First-principles data

HfZrS$_4$ in P2/m by HSE06+D3 => theoretical smallest direct gap 1.877 eV
Cd$_5$S$_3$Se$_2$ in I$\bar{4}$m2, +2% uniaxial strain along [001] by optB86b-vdW => theoretical smallest direct gap 0.638 eV
GaO in Imm2, +1% uniaxial strain along [010], other dimensions held by revPBE0 => theoretical smallest direct gap 3.521 eV
In$_4$Sb$_3$P in Cm, +2% uniaxial strain along [001] by HISS => theoretical smallest direct gap 0.274 eV, energy relative to the unstrained cell 3.376 meV/atom, uniaxial stress, positive in tension 1.625 GPa
Cs$_2$AuInH$_6$ in Cm by DD-RSH-CAM => theoretical smallest direct gap 5.836 eV
half-Heusler ScRhTe by rev-vdW-DF2 => theoretical smallest direct gap 0.323 eV
LuAlCO in R$\bar{3}$m by rSCAN => theoretical smallest direct gap 1.713 eV
Fr$_2$PdH$_6$ in Fm$\bar{3}$m by RS-DDH => theoretical smallest direct gap 5.808 eV
black orthorhombic caesium lead triiodide, +0.5% biaxial strain in the (001) plane by PBEsol+D3 => theoretical smallest direct gap 2.510 eV
Be$_4$SeTe$_3$ in P$\bar{4}$m2, at 6 GPa by DFT (r2SCAN) => theoretical smallest direct gap 2.089 eV
Hg$_3$ZnSTe$_3$ in R3m, -1.2% biaxial strain in the (11-20) plane by HISS => theoretical smallest direct gap 0.817 eV, energy relative to the unstrained cell 2.334 meV/atom, mean in-plane stress, positive in tension -1.009 GPa
B4PBiSb2 in R3m by TASK => theoretical smallest direct gap 0.435 eV
Hg$_3$In$_3$As$_2$PSe$_3$ in Cm, +1.5% biaxial strain in the (010) plane by hybrid DFT (HSE06) => theoretical smallest direct gap 0.213 eV, energy relative to the unstrained cell 5.468 meV/atom, mean in-plane stress, positive in tension 1.942 GPa
silicon monophosphide in P$\bar{3}$m1, +2% biaxial strain in the (0001) plane by r²SCAN+D3(BJ) => theoretical smallest direct gap 1.881 eV; vs experimental value: unstrained SiP (Cmc21): band gap = 1.71 eV
rhombohedral lanthanum aluminium oxide in R$\bar{3}$c, +2.4% biaxial strain in the (10-10) plane, other dimensions held by hybrid DFT (HSE06) => theoretical smallest direct gap 5.262 eV; vs experimental value: unstrained LaAlO3 (R-3c): band gap = 5.6 eV (single crystal, optical measurement)
β-cristobalite silicon(IV) oxide in I$\bar{4}$2d, +4.5% shear strain between [110] and [001] by GW (G0W0@PBEsol) => theoretical smallest direct gap 8.762 eV; vs experimental value: unstrained SiO2 (P42/mnm): optical gap = 8.75 eV (single crystal, 290 K, optical absorption threshold)
Rb$_2$CaCdF$_6$ in Fm$\bar{3}$m by hybrid DFT (HSE06) => theoretical smallest direct gap 7.612 eV
dibarium germanate in I4/mmm by MN15-L => theoretical smallest direct gap 3.521 eV
Sr2GeO4 in I4/mmm, +1% biaxial strain in the (001) plane by hybrid DFT (HSE06) => theoretical smallest direct gap 4.875 eV
carborundum in Imm2, +0.8% biaxial strain in the (100) plane by AM05 => theoretical smallest direct gap 1.666 eV; vs experimental value: unstrained SiC (cubic, F-43m): smallest direct gap = 6.0 eV (300 K)
PbO2 in Pnnm by hybrid DFT (HSE06) => theoretical smallest direct gap 0.407 eV
Cd$_5$STe$_4$ in I$\bar{4}$, +3.38% shear strain between [001] and [110] by DFT (PBEsol) => theoretical smallest direct gap 0.586 eV
Li$_2$MgCdN$_2$ in R3m, on the lattice of Li2MgZnN2 by optB88-vdW => theoretical smallest direct gap 0.898 eV
La$_3$YIn$_4$S$_{12}$ in Pm by DSH => theoretical smallest direct gap 2.832 eV